Calculated properties

Formula & Symmetry & Case & Theory & Remark & Result & observed \\
\hline
rock-salt lead(II) selenide & Fm-3m, No. 225 & -1.5% biaxial strain in the (111) plane & PBE0 & - & calculated minimum direct band gap 1.277 eV & unstrained PbSe (rocksalt, Fm-3m): smallest direct gap 0.29 eV (300 K) \\
Li3Sb & Fm-3m & - & PET-OMAD-S (machine-learned potential) & - & mean atomic volume 17 A^3/atom & volume 17.75 Å³/atom (diffraction) \\
zinc-blende AlP & F-43m & +1% biaxial strain in the (001) plane & RPBE & - & energy difference ΔE with respect to the unstrained lattice 1.599 meV/atom; mean biaxial stress (tension positive) 1.221 GPa & - \\
bct indium metal & - & -2.4% uniaxial strain along [100] & PBEsol & doubtful: the k-mesh, or the interpolation on it, may be too coarse & energy difference ΔE with respect to the unstrained lattice 0.691 meV/atom; applied uniaxial stress (σ > 0 for tension) -0.517 GPa & - \\
hexagonal gallium(III) nitride & - & - & r2SCANh & - & calculated minimum direct band gap 3.074 eV & band gap 3.36 eV (hexagonal, 300 K) \\
HfRuTi2N4 & P4mm & - & SevenNet-0 (machine-learned potential) & doubtful: it relaxed to a cell whose proportions differ from the given one's by over 8%; without LO-TO splitting & highest-frequency Γ mode without LO–TO splitting 711 cm-1 & - \\
cubic GaLi$_{2}$Pt & F-43m, No. 216 & - & PBEsol & without LO-TO splitting & highest-frequency Γ mode without LO–TO splitting 433 cm-1 & - \\
BAl2P2As & P3m1 & - & HSE06 & - & calculated band gap 1.7 eV & - \\
tetragonal CHfN$_{2}$Nb$_{2}$ & I4/mmm, No. 139 & - & PBEsol & - & mass per unit volume 10.18 g/cm³; avg. NN distance r$_{NN}$ 2.209 angstrom; lattice parameter a 3.152 angstrom; c-axis lattice parameter 13.28 angstrom; mean Nb-site bond distance (CN = 6) 2.224 angstrom & - \\
tetragonal MoRuTi$_{2}$ & P4/mmm, No. 123 & - & PBEsol & - & mean atomic volume 15 A^3/atom & - \\
fluorite-type platinum dialuminide & Fm-3m, No. 225 & +4.5% biaxial strain in the (110) plane, other dimensions held & PBEsol & - & lowest ω$_{opt}$(Γ) (< 0 if imaginary) 183.0 cm-1; electron-phonon coupling constant λ 0.450; conduction-electron mean free path at 300 K 11.57 nm & - \\
tetragonal Al$_{2}$BP$_{3}$ & I-4m2, No. 119 & - & HSE06@PBE & - & calculated band gap 1.7 eV & - \\